Simulation summary

[HSE06@PBE] Ba2ZrSnO6 [P4/mmm]: theoretical band gap = 3.52 eV; vs measured: BaZr0.5Sn0.5O3 (alloy, Pm-3m): band gap = 4.2 eV (UV-vis diffuse reflectance at room temperature)
[PBE] Co₂Ti₂Ba₂As₄O [I4/mmm, #139], (001) biaxial strain, ε = +1.2%: theoretical band gap = 0.00 eV
[PBEsol] HgZnS2 [P63mc], +4.5% shear strain between [1-100] and [0001]: theoretical band gap = 0.38 eV
[PBE0@PBE] B1 NaBr, under uniaxial strain of +3% in the [001] direction, other dimensions fixed: theoretical band gap = 5.86 eV; vs measured: unstrained NaBr (Fm-3m): band gap = 7.1 eV
[revPBE] hexagonal diamond Si [P63/mmc]: theoretical band gap = 0.58 eV; vs measured: band gap = 1.2 eV (4-layer polytype, optical transmission)
[vdW-DF-cx] ZrSSe [P-6m2]: theoretical band gap = 0.00 eV; vs measured: ZrSSe (P-3m1): band gap = 1.46 eV (single crystal, n-type, approximate)
[PW91] MoTaS₄ [Cm, #8], (100) biaxial strain, ε = +0.75%: theoretical band gap = 0.00 eV
[GW (G0W0 from PBE)] Al₃ScN₄ [P3m1, #156], under 4 GPa pressure: theoretical band gap = 4.45 eV
[PBE] Co₈RhIr [P3m1, #156], (0001) biaxial strain, ε = -1.5%: theoretical band gap = 0.00 eV
[PBE0@PBE] LiTl2InF6 [Fm-3m], -1% uniaxial strain along [001]: theoretical band gap = 5.98 eV
[PBE] TiNbPb₂O₆ [P4/mmm, #123], under uniaxial strain of +3% in the [110] direction, other dimensions fixed: theoretical band gap = 0.00 eV
[PBE+D3(BJ)] Ca₃SrO₄ [C2/m, #12]: theoretical band gap = 3.57 eV
[PW91] VN [P6₃mc, #186]: theoretical band gap = 0.00 eV; vs measured: VN (NaCl type, Fm-3m): band gap = 0 eV (a metal, no gap)
[r²SCAN+D3(BJ)] K2SeBr6 [Fm-3m]: theoretical band gap = 1.65 eV
[PBE] Ga₇InPAs₇ [Cm, #8], (001) biaxial strain, ε = +1%: theoretical band gap = 0.00 eV
[LAK] NbZr₂CN₂ [Imm2, #44]: theoretical band gap = 0.00 eV
[PBE] Ru₃C [Cmcm, #63], under 6 GPa pressure: theoretical band gap = 0.00 eV
[HSE06+D3(BJ)-ATM] GaIn₃As₄ [R3m, #160], with the lattice vectors of In₃GaP₄: theoretical band gap = 0.89 eV; vs measured: unstrained GaIn3As4 (alloy, F-43m): band gap = 0.57 eV (13 K, photoluminescence)
[HSE06@PBE] CuPt-ordered AlGaAs₂: theoretical band gap = 1.38 eV
[LDA] MoW₃Se₆Te₂ [Pmm2, #25]: theoretical band gap = 0.69 eV
[GW (G0W0 from PBE)] Mo2S3Te [P3m1]: theoretical band gap = 0.79 eV
[r²SCAN] Al3P2As [Imm2]: theoretical band gap = 1.82 eV
[PBEsol] GeBiGa₃Te₇ [P3m1, #156]: theoretical band gap = 0.00 eV
[HSE06] Al₂GaScO₆ [P-3m1, #164], with the lattice vectors of ScInAl₂O₆: theoretical band gap = 4.22 eV